{"formula": "Co-Ir-Ni compound Co3IrNi2", "sg": "P2/m", "xc": "LDA (VWN)", "theoretical energy gap [eV]": 0.00}
{"formula": "YCrFeCoC", "sg": "Pmmm", "xc": "PET-OMat-S (machine-learned potential)", "bulk modulus [GPa]": 140}
{"formula": "Sr2PbO4", "sg": "Cmce", "xc": "PBEsol+D3(BJ)", "theoretical energy gap [eV]": 1.45, "lab value": "Sr2PbO4 (Pbam): optical gap = 1.75 eV (roughly, at room temperature, by diffuse reflectance, on a powder)"}
{"formula": "MgPb3Sn2S6 (magnesium lead tin sulfide)", "sg": "P3m1", "case": "biaxially strained by -1.5% in the (0001) plane", "xc": "LAK", "remark": "doubtful: the gap is so narrow that the bands may be crossed or inverted", "theoretical smallest direct gap [eV]": 0.713}
{"formula": "Lu-Cu-Sn compound LuCuSn2", "sg": "P4/nmm", "xc": "PBEsol", "formation energy from the elements [eV/atom]": -0.45}
{"formula": "Li2MnCl4 (lithium manganese chloride)", "sg": "I-4", "case": "spin-parallel state", "xc": "PBEsol", "largest on-site spin moment [Bohr magnetons]": 4.336}
{"formula": "In2Ga2P3Sb", "sg": "Cm", "case": "+3% biaxial strain in the (010) plane", "xc": "MACE-MPA-0 (machine-learned potential)", "volume per atom [Å³/atom]": 26.9}
{"formula": "Cs3TaO2S2", "sg": "Imm2", "xc": "PBEsol", "average electron effective mass [m_e]": 0.54}
{"formula": "Mn-Fe-Pd-Ni compound MnFe2Pd2Ni7", "sg": "Pmm2", "case": "+3% equibiaxial strain in (001), other strain components zero", "xc": "rMS-RPBEl", "magnetic moment [μB/atom]": 1.31}
{"formula": "Mn2Fe3Pt5", "sg": "P4/mmm", "xc": "PBEsol", "remark": "not the ground state", "lowest optical phonon frequency at Γ (imaginary shown as negative) [1/cm]": 43.73}
{"formula": "Sc2N3", "sg": "P-3m1", "xc": "r²SCAN", "average DOS within approximately ±0.2 eV of the Fermi level [states/eV per atom]": 0.737}
{"formula": "Ti-Nb-In compound TiNb6In", "sg": "Amm2", "case": "under 6 GPa pressure", "xc": "r²SCAN", "largest Ti–ligand distance in the first coordination shell [Å]": 3.407, "(V − V_0)/V_0 [%]": -3.546}